{"compound": "orthorhombic SnCSi₆", "space_group": "Pmm2", "method": "GFN1-xTB (tight binding)", "polycrystalline shear modulus in the Voigt-Reuss-Hill approximation [GPa]": 41.90, "E_Hill [GPa]": 109.4, "highest phonon frequency at q = 0 for the cell used in the calculation [1/cm]": 522.1, "E_mix (ref. SnSi₃ and CSi₃, both Pmmn) [meV atom⁻¹]": 89.86, "ν (Hill average)": 0.305, "H_V (empirical estimate) [GPa]": 6.328}
{"compound": "stishovite (SiO₂)", "space_group": "P4₂/mnm", "system": "uniaxial strain ∥ [100]: -3%", "experiment": "unstrained SiO2 (P42/mnm): volume 7.77 Å³/atom (300 K, diffraction)", "method": "DFT-r2SCAN", "average volume per atom [Å³ per atom]": 7.7}